DFT results

r2SCAN run on cesium titanium iodide [Fm3̄m] finished: calculated direct band gap = 1.132 eV
PBEsol run on rock-salt SnSe [Fm-3m], -1.2% uniaxial strain along [110] finished: average volume per atom = 26 A^3/atom; vs expt.: unstrained SnSe (Fm-3m): volume = 27.27 Å³/atom (diffraction)
PBEsol run on Y₃O₄I [P4/mmm] finished: formation energy per atom = -3.3 eV/atom
GFN1-xTB (tight binding) run on CuPt-type InAlP₂ finished: softest optical mode frequency at q = 0 (negative if unstable) = 51.55 1/cm